| Crystal | Symmetry | Theory | Remark | Result | experiment |
|---|---|---|---|---|---|
| KU2O6 | P4/nmm | r2SCAN+U | the magnetic order is undecided | max. atomic moment 0.90 μB; μ_0M 0.08 T; ferromagnetic stabilization energy relative to the lowest competing magnetic order -0.1 meV per magnetic atom | - |
| YMn2P2 | I4/mmm | r²SCAN | - | max. atomic moment 2.89 μB; μ_0M 0.00 T; magnitude of the spin polarisation of the Fermi-level density of states 0.0 %; ferromagnetic stabilization energy relative to the lowest competing magnetic order -17 meV per magnetic atom | - |
| Sc5Ga3 | I4/mcm | r²SCAN | - | max. atomic moment 0.10 μB; μ_0M 0.06 T; magnitude of the spin polarisation of the Fermi-level density of states 5 %; ferromagnetic stabilization energy relative to the lowest competing magnetic order 2 meV per magnetic atom | - |
| MnO | Cmc21 | r2SCAN+U | - | max. atomic moment 4.00 μB; μ_0M 0.00 T; ferromagnetic stabilization energy relative to the lowest competing magnetic order -171 meV per magnetic atom | MnO (Fm-3m): ordered moment 5 μB (for Mn, neutron diffraction) |
| Ag2MnF6 | P42/mnm | r2SCAN+U | - | max. atomic moment 2.64 μB; μ_0M 0.27 T; ferromagnetic stabilization energy relative to the lowest competing magnetic order 1 meV per magnetic atom | - |
| CrF3 | R-3c | r2SCAN+rVV10 | - | max. atomic moment 2.37 μB; μ_0M 0.00 T; ferromagnetic stabilization energy relative to the lowest competing magnetic order -9 meV per magnetic atom | ordered moment 3 μB (rhombohedral VF3 type, for Cr, neutron diffraction) |
| Ba3Fe2RuO9 | P-3m1 | r²SCAN | - | max. atomic moment 3.77 μB; μ_0M 0.25 T; ferromagnetic stabilization energy relative to the lowest competing magnetic order -54.7 meV per magnetic atom | - |
| MnCuSeAt | P3m1 | r2SCAN+rVV10 | - | max. atomic moment 4.20 μB; μ_0M 0.00 T; ferromagnetic stabilization energy relative to the lowest competing magnetic order -91 meV per magnetic atom | - |
| Ti4VGaTe2 | I4/mcm | r²SCAN | - | max. atomic moment 1.36 μB; μ_0M 0.00 T; magnitude of the spin polarisation of the Fermi-level density of states 0.0 % | - |
| LaCrGe3 | P63/mmc | PBE | - | max. atomic moment 1.45 μB; μ_0M 0.15 T; magnitude of the spin polarisation of the Fermi-level density of states 63 %; ferromagnetic stabilization energy relative to the lowest competing magnetic order 5 meV per magnetic atom | ordered moment 1.4 μB (hexagonal perovskite, for Cr, 5 K, neutron powder diffraction), saturation moment per atom 0.25 μB (hexagonal) |
| NaEuPO4 | P3m1 | r2SCAN+rVV10 | the magnetic order is undecided | max. atomic moment 6.82 μB; μ_0M 0.93 T; ferromagnetic stabilization energy relative to the lowest competing magnetic order 1 meV per magnetic atom | - |
| cubic perovskite BaFeO3 | - | r2SCAN+U | - | max. atomic moment 3.60 μB; μ_0M 0.75 T; magnitude of the spin polarisation of the Fermi-level density of states 63 %; ferromagnetic stabilization energy relative to the lowest competing magnetic order 56.8 meV per magnetic atom | saturation moment per atom 0.7 μB (cubic perovskite, powder, in a saturating field, magnetisation) |
| V3O5 | Cmcm | r2SCAN+U | - | max. atomic moment 1.44 μB; μ_0M 0.65 T; magnitude of the spin polarisation of the Fermi-level density of states 100 %; ferromagnetic stabilization energy relative to the lowest competing magnetic order 8 meV per magnetic atom | V3O5 (P2/c): ordered moment 0.67 μB (for V, 1.5 K, neutron powder diffraction) |
| Ca2LuRuO6 | P21/c | r²SCAN | - | max. atomic moment 1.60 μB; μ_0M 0.00 T; ferromagnetic stabilization energy relative to the lowest competing magnetic order -27 meV per magnetic atom | - |
| Ba2ZrReO6 | P4/mmm | r²SCAN | - | max. atomic moment 1.25 μB; μ_0M 0.00 T; ferromagnetic stabilization energy relative to the lowest competing magnetic order -392 meV per magnetic atom | - |
| CoTa4Te4 | P4/m | r2SCAN+rVV10 | - | max. atomic moment 0.19 μB; μ_0M 0.00 T; magnitude of the spin polarisation of the Fermi-level density of states 0.0 %; ferromagnetic stabilization energy relative to the lowest competing magnetic order -2 meV per magnetic atom | - |
| Ir3Si | P4/mmm | r²SCAN | - | max. atomic moment 0.67 μB; μ_0M 0.25 T; magnitude of the spin polarisation of the Fermi-level density of states 19 %; ferromagnetic stabilization energy relative to the lowest competing magnetic order 12 meV per magnetic atom | - |
| ZrTiSi | I4/mmm | r²SCAN | - | max. atomic moment 0.67 μB; μ_0M 0.00 T; magnitude of the spin polarisation of the Fermi-level density of states 0.0 %; ferromagnetic stabilization energy relative to the lowest competing magnetic order -10 meV per magnetic atom | - |
| TiFeAs | P-62m | r²SCAN | - | max. atomic moment 2.19 μB; μ_0M 0.00 T; magnitude of the spin polarisation of the Fermi-level density of states 0.0 %; ferromagnetic stabilization energy relative to the lowest competing magnetic order -85 meV per magnetic atom | - |
| Mn5Ge3O12 | R3 | r2SCAN+rVV10 | - | max. atomic moment 4.09 μB; μ_0M 0.00 T; ferromagnetic stabilization energy relative to the lowest competing magnetic order -71 meV per magnetic atom | - |
| Mn3B2 | P4/mbm | PBE | - | max. atomic moment 1.42 μB; μ_0M 1.09 T; magnitude of the spin polarisation of the Fermi-level density of states 26 %; ferromagnetic stabilization energy relative to the lowest competing magnetic order 12 meV per magnetic atom | - |
| CuPdO2 | I41/amd | r²SCAN | - | max. atomic moment 0.53 μB; μ_0M 0.00 T; magnitude of the spin polarisation of the Fermi-level density of states 0.0 %; ferromagnetic stabilization energy relative to the lowest competing magnetic order -21 meV per magnetic atom | - |
| U2Pt2AuSi | Cmcm | PBE | - | max. atomic moment 1.74 μB; μ_0M 0.43 T; magnitude of the spin polarisation of the Fermi-level density of states 53 %; ferromagnetic stabilization energy relative to the lowest competing magnetic order 5 meV per magnetic atom | - |
| BaSrCu5O8 | Pmmm | r²SCAN | - | max. atomic moment 0.54 μB; μ_0M 0.00 T | - |
| Tl3CrBr4Cl | C2/c | r2SCAN+U+rVV10 | the magnetic order is undecided | max. atomic moment 3.51 μB; μ_0M 0.17 T; ferromagnetic stabilization energy relative to the lowest competing magnetic order 0.0 meV per magnetic atom | - |
| Co3Se2 | P42/nnm | r²SCAN | - | max. atomic moment 1.70 μB; μ_0M 0.00 T; magnitude of the spin polarisation of the Fermi-level density of states 0.0 %; ferromagnetic stabilization energy relative to the lowest competing magnetic order -79 meV per magnetic atom | - |
| ordered W0.5Mo0.5PO4 | Cm | r²SCAN | - | max. atomic moment 1.13 μB | - |
| Mg2VO4 | Imma | r²SCAN | - | max. atomic moment 0.76 μB; μ_0M 0.00 T; ferromagnetic stabilization energy relative to the lowest competing magnetic order -14 meV per magnetic atom | - |
| Cr4Sb3AsO16 | Immm | r2SCAN+U | - | max. atomic moment 2.41 μB; μ_0M 0.00 T; ferromagnetic stabilization energy relative to the lowest competing magnetic order -13 meV per magnetic atom | - |
| Ag3CrO4 | Amm2 | r2SCAN+U | - | max. atomic moment 0.89 μB; μ_0M 0.10 T; ferromagnetic stabilization energy relative to the lowest competing magnetic order 33 meV per magnetic atom | - |
| Hf9VIr3Si | P63/mmc | r²SCAN | the magnetic order is undecided | max. atomic moment 1.33 μB; μ_0M 0.07 T; magnitude of the spin polarisation of the Fermi-level density of states 10 % | - |
| Cr2F5 | P-1 | r2SCAN+U | - | max. atomic moment 2.91 μB; μ_0M 0.00 T; ferromagnetic stabilization energy relative to the lowest competing magnetic order -74 meV per magnetic atom | Cr2F5 (C2/c): ordered moment 3.59 μB (for Cr, 2 K, neutron powder diffraction) |